Compound & Space group & measured & Functional & Volume [Å³ per atom] \\
\hline
strontium orthoborate & Pnnm & Sr3(BO3)2 (R-3c): volume = 13.48 Å³/atom (diffraction) & DFT-r2SCAN & 14.5 \\
CrBe8Sn4Si3P16 & I-4 & - & DFT-r2SCAN & 18.3 \\